Measurements on CaSnO3 (Pm-3m) find a volume of 10.97 Å³/atom (diffraction). We ran r²SCAN on CaSnO3 in P4/mbm and found that its volume per atom is 13 Å3/atom.
When copper monosulfide in P6₃mc is calculated with PBEsol+DMFT, the calculated energy gap is 0.0 eV.
We ran rMS-RPBEl on Sn₄GeSiC₂ in Pm (+3% uniaxial strain parallel to [100]) and found that its density of states N(E) averaged over approximately E_F ± 0.2 eV is 0.223 states/eV per atom.
We ran rev-vdW-DF2 on ScCuTe₂ in P4̄m2 (remark: without LO-TO splitting) and found that its highest Γ-point phonon frequency is 267 cm-1.